Computed values

At the r2SCAN+rVV10 level, BiY$_{3}$Te$_{2}$ (Immm) shows a shear modulus of 33 GPa and a Young's modulus of 84 GPa.

At the r2SCAN meta-GGA level, RhMn$_{2}$Ti$_{3}$ (P4/mmm) shows a shear modulus of 68 GPa and a Young's modulus of 178 GPa.

According to DFT (PBEsol), Cu$_{2}$Sc (I4/mmm) has a shear modulus of 48 GPa and a Young's modulus of 126 GPa.

At the r2SCAN+rVV10 level, Hg$_{2}$CuBSe$_{4}$ (I-4) shows a shear modulus of 24 GPa and a Young's modulus of 65 GPa.

At the r2SCAN meta-GGA level, Sc3ZnN (Pm-3m) shows a shear modulus of 92 GPa and a Young's modulus of 217 GPa.

According to r2SCAN meta-GGA, Ag2MgSiTe4 (I-4) has a shear modulus of 14 GPa and a Young's modulus of 38 GPa.

According to r2SCAN meta-GGA, RbErSeO$_{3}$Cl$_{2}$ (P2$_{1}$/c) has a shear modulus of 14 GPa and a Young's modulus of 37 GPa.

According to r2SCAN meta-GGA, LiRbS (P4/nmm) has a shear modulus of 16 GPa and a Young's modulus of 41 GPa.

According to r2SCAN meta-GGA, Ga$_{2}$ZnSc (P4/mmm) has a shear modulus of 66 GPa and a Young's modulus of 160 GPa.

At the r2SCAN+rVV10 level, TaHfN$_{2}$ (P4/mmm) shows a shear modulus of 155 GPa and a Young's modulus of 402 GPa.

At the r2SCAN meta-GGA level, Lu5C2Cl9 (P-1) shows a shear modulus of 18 GPa and a Young's modulus of 46 GPa.

At the r2SCAN meta-GGA level, Nb6V7 (R-3m) shows a shear modulus of 43 GPa and a Young's modulus of 119 GPa.

At the r2SCAN meta-GGA level, MoSe (P6$_{3}$/m) shows a shear modulus of 13 GPa and a Young's modulus of 34 GPa.

According to r2SCAN meta-GGA, ReNbSi (P-62m) has a shear modulus of 133 GPa and a Young's modulus of 341 GPa.

At the r2SCAN+rVV10 level, Sr$_{3}$CoC$_{3}$N$_{3}$ (P6$_{3}$/m) shows a shear modulus of 29 GPa and a Young's modulus of 75 GPa.

At the r2SCAN meta-GGA level, V$_{7}$In$_{8}$FeO$_{32}$ (Fmm2) shows a shear modulus of 44 GPa and a Young's modulus of 112 GPa.

Experiment gives Mg2Si (Fm-3m) a shear modulus of 47.6 GPa (single crystal, isotropic average of measured single-crystal elastic constants) and a Young's modulus of 120 GPa (antifluorite). At the r2SCAN+rVV10 level, antifluorite Mg$_{2}$Si shows a shear modulus of 52 GPa and a Young's modulus of 120 GPa.

At the r2SCAN+U+rVV10 level, NiFeO$_{5}$P (Pnma) shows a shear modulus of 65 GPa and a Young's modulus of 170 GPa.

According to r2SCAN meta-GGA, ScZr8Nb7C16 (P-1) has a shear modulus of 195 GPa and a Young's modulus of 469 GPa.

According to r2SCAN+rVV10, Mg$_{3}$Si$_{4}$O$_{12}$ (Cc) has a shear modulus of 31 GPa and a Young's modulus of 82 GPa.

At the r2SCAN meta-GGA level, Fe$_{3}$ZrGe$_{2}$ (P6$_{3}$/mmc) shows a shear modulus of 59 GPa and a Young's modulus of 154 GPa.

According to r2SCAN meta-GGA, GaNi$_{2}$Tb$_{6}$ (Immm) has a shear modulus of 23 GPa and a Young's modulus of 62 GPa.

At the DFT (PBEsol) level, AlTi$_{6}$Sb (Pm-3) shows a shear modulus of 46 GPa and a Young's modulus of 123 GPa.

At the r2SCAN meta-GGA level, Rh$_{3}$Ca$_{2}$Sb (R-3m) shows a shear modulus of 50 GPa and a Young's modulus of 131 GPa.